DFT results

| Crystal | Space group | Theory | Remark | Magnetic moment [μB/atom] | experiment |
|---|---|---|---|---|---|
| MnCoGe | P4/nmm | r2SCAN meta-GGA | the magnetic order is undecided | 1.53 | MnCoGe (Pnma): saturation moment per atom = 1.387 μB (polycrystal, 5 K, SQUID magnetometry) |
| SrSc2ThO6 | No. 31 | r2SCAN meta-GGA | - | 0.00 | - |
| La2MnI | No. 227 | DFT (PBE) | - | 0.65 | - |
| Fr2GeH6 | No. 160 | r2SCAN meta-GGA | - | 0.00 | - |